Simulation summary

Compound & Space group & Case & Theory & Remark & Result & measured \\
\hline
beta-TeO2 & Pbca & - & r2SCAN+D3(BJ) & - & mean electron effective mass 0.52 electron masses & - \\
tetragonal Ba$_5$Bi$_2$OTe & P4/mmm & - & HSE06 hybrid DFT & - & bulk modulus 33 GPa & - \\
hexagonal Ga$_2$MgO$_6$Si & P$\bar{6}$m2 & - & r2SCAN+D3(BJ) & - & formation energy -2.3 eV per atom & - \\
monoclinic NbAs$_2$ (niobium diarsenide) & C2/m & ε$_{biax}$ = -1% in the (100) plane & LC-ωPBE & doubtful & computed band gap 2.7 eV & unstrained NbAs2 (C2/m): band gap = 0 eV (a metal, no gap) \\
trigonal Cu$_2$HfP$_2$ & P$\bar{3}$m1 & ε$_{biax}$ = -1.5% in the (0001) plane & optB88-vdW & - & density of states within about 0.2 eV of the Fermi level 0.135 states/eV per atom; energy relative to the unstrained cell 5.713 meV/atom; mean in-plane stress, positive in tension -3.943 GPa & - \\
triclinic MnTiF$_6$ (manganese hexafluorotitanate) & P$\bar{1}$ & - & DFT (PBEsol) & doubtful & mean electron effective mass 2.97 electron masses & - \\
tetragonal Si$_4$TaZr$_5$ & P4/m & - & mBEEF & - & reflectance at 589 nm 49.47 %; refractive index at 589 nm 3.264; extinction coefficient at 589 nm 2.767; refractive index at 193 nm 2.161; extinction coefficient at 193 nm 2.429 & - \\
Cu2CrGaO4 & P-3m1 & spins up-up-down & N12 & - & largest spin moment on one atom 2.710 μB; energy relative to the parallel start -28.71 meV per Cr atom & - \\
ScMnGe & I4/mmm & - & optPBE-vdW & - & volume 17 Å³ per atom & - \\
Cs2Cd2SbBi & P4mm & - & HSE06 hybrid DFT & - & volume 38 Å³ per atom & - \\
orthorhombic BiSc$_2$Te$_3$Y$_2$ & Cmmm & - & BEEF-vdW & - & density of states within about 0.2 eV of the Fermi level 0.666 states/eV per atom & - \\
Ca2CoCuO4 & Cmmm & - & BEEF-vdW & - & net magnetic moment 0.3 μB per atom & - \\